ordered In0.6Ga0.4Sb (space group I-4m2, tetragonal) by PET-OMAD-S (machine-learned potential) -> atomic volume 32.1 A^3/atom
ordered CaMg1.5Zn0.5 (space group R-3m, rhombohedral) by HSEsol -> calculated VBM–CBM gap 0.00 eV
La2IrTe (space group R-3m, rhombohedral) by HSE06 -> atomic volume 30.1 A^3/atom
Ba2CuAl7 (space group P-4m2, tetragonal) by SevenNet-0 (machine-learned potential) -> ΔHf -0.25 eV/atom
B3N2P (space group C222, orthorhombic), at 1.5 GPa by HSE06 -> calculated VBM–CBM gap 2.40 eV
CaIr2SiGe (space group I4mm, tetragonal) by LDA -> density of states N(E) averaged over approximately EF ± 0.2 eV 0.275 states/eV per atom
Cs2LiAlCl6 (space group Fm-3m), at 1 GPa by AM05 -> calculated lowest direct band-gap energy E_dir 4.043 eV
ordered ZrIn0.5Al0.5 (space group Cmmm, orthorhombic) by PET-OMAD-S (machine-learned potential) -> softest optical mode frequency at q = 0 (negative if unstable) 76.54 cm^-1
Na4PdPtSe4 (space group Cm) by SevenNet-0 (machine-learned potential) -> ΔHf -0.83 eV/atom
V2Ni (space group P-3m1, trigonal) by HISS+SOC -> calculated VBM–CBM gap 0.00 eV
Cd2Ge2AsP3 (space group C2, monoclinic) by PBEsol -> softest optical mode frequency at q = 0 (negative if unstable) 53.86 cm^-1
Cu2MnSiSe2Te2 (space group Fmm2, orthorhombic) by HSE06 -> softest optical mode frequency at q = 0 (negative if unstable) 49.88 cm^-1
CdSiO3 (space group Ibam), on the lattice of ZnSiO3 by r2SCAN -> softest optical mode frequency at q = 0 (negative if unstable) -54.55 cm^-1, mean electronic dielectric constant ε∞ 2.959, static refractive index n(0) averaged over directions 1.720 [experiment: unstrained CdSiO3 (orthorhombic): refractive index = 1.739 (at 589 nm)]
GaB3Sb2As2 (space group Cm, monoclinic), +2% uniaxial strain along [010], other dimensions held by PET-OMAD-S (machine-learned potential) -> elastic strain energy 3.646 meV atom⁻¹, σ_uniaxial (tensile > 0) 3.175 GPa
chalcopyrite CuBS2, +1% biaxial strain in the (110) plane by MS-PBEl -> elastic strain energy 1.848 meV atom⁻¹, direction-averaged in-plane stress σip (positive for tension) 2.499 GPa
In3AlP2As2 (space group P3m1, trigonal), -1.5% uniaxial strain along [1-100] by CHGNet 0.3.0 (machine-learned potential) -> elastic strain energy 0.261 meV atom⁻¹, σ_uniaxial (tensile > 0) -0.370 GPa
ordered GaSe0.75S0.25 (space group P6_3mc, hexagonal), +2.4% biaxial strain in the (0001) plane, other dimensions held by HSE06+D3(BJ) -> calculated lowest direct band-gap energy E_dir 1.470 eV, elastic strain energy 11.01 meV atom⁻¹, direction-averaged in-plane stress σip (positive for tension) 3.046 GPa
Ta2Ru3 (space group I4/mmm, tetragonal) by r2SCAN -> density of states N(E) averaged over approximately EF ± 0.2 eV 0.633 states/eV per atom, unscreened plasma energy averaged over polarisation directions 2.454 eV, free-carrier plasma energy in the ab plane 2.777 eV, c-axis Drude plasma frequency 1.627 eV, ⟨ρλ⟩ (orientational average) 21.29 10⁻¹⁶ Ω m², ρ0λ within the basal plane 16.71 10⁻¹⁶ Ω m²
ordered Mg0.5Zn0.5O (space group P4/nmm, tetragonal), at 4 GPa by rMS-RPBEl -> atomic volume 9.7 A^3/atom
calcium carbonate (CaCO3) (space group Ama2, orthorhombic) by r2SCAN -> ΔHf -2.41 eV/atom [experiment: CaCO3 (R-3c): formation enthalpy = -1206.9 kJ/mol (298 K)]
SnGeSiO6 (space group P312, trigonal) by HSE06 (remark: without LO-TO splitting) -> highest optical phonon frequency at Γ 798 cm^-1
AuCuF6 (space group R-3, rhombohedral) by r²SCAN+SOC -> ΔHf -1.36 eV/atom
Ga3AlPAs3 (space group Pmm2, orthorhombic), +1.5% uniaxial strain along [010] by LDA -> elastic strain energy 1.765 meV atom⁻¹, σ_uniaxial (tensile > 0) 1.746 GPa
tetragonal molybdenum dioxide by HSE06 -> density of states N(E) averaged over approximately EF ± 0.2 eV 0.075 states/eV per atom, spin polarization near EF 100 %
Rh (space group Fm-3m) by r2SCAN -> atomic volume 13.8 A^3/atom [experiment: volume = 13.75 Å³/atom (diffraction)]
dinickel boride (Ni2B) (space group I4/mcm, tetragonal), -1% biaxial strain in the (001) plane by HSE06 (remark: without LO-TO splitting) -> highest optical phonon frequency at Γ 475 cm^-1
TaAgGa (space group P4/nmm, tetragonal) by PET-MAD-S 1.6 (machine-learned potential) -> ΔHf -0.03 eV/atom
ZnAl2SnO6 (space group R3, rhombohedral) by MACE-MPA-0 (machine-learned potential) -> ΔHf -2.37 eV/atom
ordered Sn0.8Ge0.2S (space group R-3m, rhombohedral) by PBEsol -> ΔHf -0.43 eV/atom
MnFeZnAl3 (space group I4/mmm, tetragonal) by PET-OMat-S (machine-learned potential) (remark: doubtful: it relaxed to a cell whose proportions differ from the given one's by over 8%) -> softest optical mode frequency at q = 0 (negative if unstable) 100.6 cm^-1
Co3SiAl2 (space group P4/mmm, tetragonal) by HSE12 -> magnetic moment 0.36 μ_B/atom
lanthanum silver oxysulfide (LaAgOS) (space group P4/nmm, tetragonal) by PBEsol -> bulk modulus B 84 GPa